Computed values

CuGe2 in Fm-3m; DFT-r2SCAN; formation energy per atom 0.20 eV atom⁻¹
Sc4B4CO in R3m; DFT-r2SCAN; resistivity ρ at 300 K 27.3 μΩ cm
In3SnO6 in Ia-3; DFT-r2SCAN; reflectance contrast between polarisations at 633 nm 0 points; avg. imaginary dielectric constant from band-to-band transitions (800–2500 nm) 1.9; spectrally averaged (700–1350 nm) volume-normalised absorption of a small nanosphere in water 40.1 μm² per μm³; spectrally averaged (400–700 nm) volume-normalised absorption of a small nanosphere in water 2.8 μm² per μm³
Sn3W2O9 in C2; r2SCANh; optical dielectric constant 5.36; lowest optical phonon frequency at Γ -83 cm-1; highest Γ-point phonon frequency including LO–TO splitting 979 cm-1
BaV4O9 in P4/n; r2SCAN+U; mass per unit volume 3.91 g/cc; formation energy with respect to competing phases 32 meV per atom
Ag2ZnGeS4 in I-42m; DFT-r2SCAN; mean atomic volume 21.4 Å³ per atom
HfTiN2 in Fd-3m; DFT-r2SCAN; calculated energy band gap 0.00 eV
ordered In0.5Ga1.5O3 in R-3; DFT-r2SCAN; mean atomic volume 10.4 Å³ per atom
(010) Ca2Pd2Sn surface in C2/c; DFT-r2SCAN; work function Φ 3.47 eV
TiWB2 in Amm2; r2SCAN, with independent particles; Im(ñ) of the film at 193 nm 2.28; optical constant n of the film at a wavelength of 193 nm 2.00; thickness for OD 3 at 193 nm 46 nm
Ir3Sn2Ge in P-62m; DFT-r2SCAN; mass per unit volume 12.90 g/cc; formation energy with respect to competing phases 45 meV per atom; cohesive energy per atom 5.55 eV atom⁻¹; Fermi-level density of states 0.20 per eV per atom
gamma-Y2Si2O7 in P21/c; DFT-r2SCAN; r2SCAN high-frequency relative permittivity 3.09
Sc3ZrAu4 in Im-3m; revTPSS; net magnetic moment μ 0.00 μ_B/atom
(010) KNa2Pb3Mg3In3Se12 surface in I222; DFT-r2SCAN; surface energy γ 0.23 J/m²
Si3F10 in Pm, gap: HSE06, wavelength: 589, thickness: 500; an independent-particle absorption spectrum (r2SCAN, shifted to HSE06's gap); calculated blueshift of the optical absorption onset from the electronic band gap 0.00 eV; n at 589 nm 1.36; birefringence at a wavelength of 589 nm 0.184
In2C3Te3 in P-3m1; r2SCAN+rVV10; net magnetic moment μ 0.00 μ_B/atom
Ag3SbSe2S2 in Pmn21; r2SCAN+rVV10; formation energy per atom -0.14 eV atom⁻¹
LaTiO2N in I212121; DFT-r2SCAN; mass per unit volume 6.29 g/cc; formation energy with respect to competing phases -17 meV per atom; cohesive energy per atom 6.81 eV atom⁻¹
Sc2ZrS5 in C2/m; a learned potential, quasi-harmonic to first order, on a structure that the potential relaxed and DFT didn't; direction-averaged linear CTE at 300 K (MLIP) 9.5 ppm/K; mean α_L (ML potential, 300–1000 K) 10.2 ppm/K; Grüneisen γ (300 K, ML potential) 0.79; thermal pressure coefficient at 300 K from a machine-learning potential 1.33 MPa/K
PtGa in P-62m; DFT-r2SCAN; formation energy per atom -0.63 eV atom⁻¹ [measured: PtGa (P213): formation enthalpy = -114.6 kJ/mol (298 K, direct synthesis calorimetry)]
Y4Se3S in P4/mmm, spin-orbit: if heavy; DFT-r2SCAN; logarithmic average phonon frequency ω_log in r2SCAN, including any spin-orbit correction 10.6 meV; intrinsic London penetration depth from r²SCAN, with any correction for spin-orbit coupling 45 nm; clean-limit coherence length (r2SCAN, with any SOC correction) 90 nm; relative spread of the superconducting gap over the Fermi surface (r2SCAN, with any SOC correction) 65 %; λ_ep⟨(ħω)²⟩ in r²SCAN, including any correction for spin–orbit coupling 161 meV²
MgSb2I2 in R3m; HSE06+D3; calculated smallest direct gap 1.97 eV; mass per unit volume 5.31 g/cc; formation energy with respect to competing phases 76 meV per atom
GaCrF6 in R-3; r2SCAN+U; G 48 GPa; E-modulus 105 GPa
CaAgCdO3 in P-1; r2SCAN with independent particles and HSE06's gap, at long wavelengths; IPA birefringence Δn(0) in the static limit 3.321; long-wavelength refractive index (IPA) 3.76
GaSb in Pbcm; r2SCAN+rVV10; G 19 GPa; E-modulus 48 GPa [measured: GaSb (F-43m): shear modulus = 34 GPa (polycrystal, 298 K); GaSb (cubic, F-43m): Young's modulus = 76 GPa (298 K)]
Fe2Co in I4/mmm, start: r²SCAN; G0W0 from r2SCAN; inelastic lifetime τ of 2 eV electrons in the G0W0 approximation 5.9 fs; inelastic mean free path of electrons at 2 eV from one-shot GW 1.6 nm; inelastic lifetime τ of 2 eV holes in the G0W0 approximation 12.5 fs; hole λ_inel (2 eV, G₀W₀) 2.6 nm; inelastic mean free path of electrons at 5 eV from one-shot GW 1.2 nm; majority-to-minority spin ratio of the inelastic mean free path of 2 eV electrons in the G₀W₀ approximation 16.8
KBaNb2O6 in Fm-3m; G0W0 from r2SCAN; Fermi-level band narrowing in r2SCAN-based single-shot GW 8 %; width of the occupied bands in r²SCAN-based single-shot GW 0.65 eV; quasiparticle residue Z_F at the Fermi surface in G₀W₀ starting from r2SCAN 0.64
Cu2MgO3 in Pmmn; r2SCAN+U; G 70 GPa; E-modulus 174 GPa
ZnV4S8 in F-43m; DFT-r2SCAN; vertical energy gap from the conduction band edge to the next band up 0.00 eV; closest approach in energy of the top valence band to the next lower band around the VBM 0.00 eV; minimum eigenvalue of the hole effective-mass tensor 4.48 mₑ; hole effective mass in the heaviest direction 4.48 mₑ; energy separation between the VBM and the opposite-spin valence band edge 0.05 eV; VB1–VB2 splitting at the VBM 0.00 eV
MoO3 in P-1; DFT-HSE06; calculated energy band gap 2.91 eV [measured: MoO3 (orthorhombic alpha-MoO3, Pnma): band gap = 3.2 eV]
GaAlO3 in P63/mmc, temperature: 300, grain: 20, mass of: Al, mass: 69.7; Boltzmann equation in r2SCAN, with Al's mass set to 69.7; orientation-averaged phonon thermal conductivity at 300 K from the Boltzmann transport equation using r²SCAN and a modified mass for one element 12.99 W/m·K; lattice thermal conductivity along the most conductive direction at 300 K (BTE, r2SCAN, atomic mass of one element changed) 13.40 W/m·K; minimum over directions of the lattice thermal conductivity κ_l at 300 K from r2SCAN Boltzmann transport with mass substitution on one element 12.16 W/m·K; κ_L,max/κ_L,min at 300 K (r²SCAN, BTE, mass of one element modified) 1.10; direction-averaged κ_L at 300 K without isotope scattering (r2SCAN phonon BTE, modified atomic mass for one element) 13.04 W/m·K; mean relative phonon linewidth at 300 K (BTE, r2SCAN, one element's mass changed) 2.23 %
Sn2Ta2O7 in P1, no spin; DFT-r2SCAN; formation energy per atom -2.42 eV atom⁻¹